Computed values

When As1 Br1 Zn2 (I-42d) is calculated with r²SCAN+rVV10, the net moment is 0.0 μB/atom.

When Cu3 O19 Ta7 (P6_3/m) is calculated with PBEsol, the net moment is 0.0 μB/atom.

We ran r2SCAN on Ba1 Rh1 Sb1 (P2_13) and found that its net moment is 0.0 μB/atom.

When Ag1 H2 O4 Sb1 (C2/m) is calculated with rev-vdW-DF2, the net moment is 0.0 μB/atom.

When KReO4 (I41/a) is calculated with r2SCAN, the net moment is 0.0 μB/atom.

We ran r2SCAN on Pb2Si2O7 (C2) and found that its net moment is 0.0 μB/atom.

We ran r2SCAN on MgZr12TlC6Te4 (P-6) and found that its net moment is 0.0 μB/atom.

When SrLa2Ga2O7 (I4/mmm) is calculated with r2SCAN, the net moment is 0.0 μB/atom.

We ran r2SCAN on Li2 O2 Sr1 (Pnma) and found that its net moment is 0.0 μB/atom.

We ran r2SCAN on Ge1 Sc6 Se5 (C2/m) and found that its net moment is 0.0 μB/atom.

When B2 Co1 Fe4 Si1 (I4/mcm) is calculated with r2SCAN, the net moment is 1.3 μB/atom. In the lab, B2 Co1 Fe4 Si1 (alloy, tetragonal Cr5B3 type, I4/mcm) shows a saturation moment per atom of 0.905 μB (5 K, SQUID magnetometry).

When Ni4 Si2 Zn3 (P4/mmm) is calculated with r2SCAN, the net moment is 0.0 μB/atom.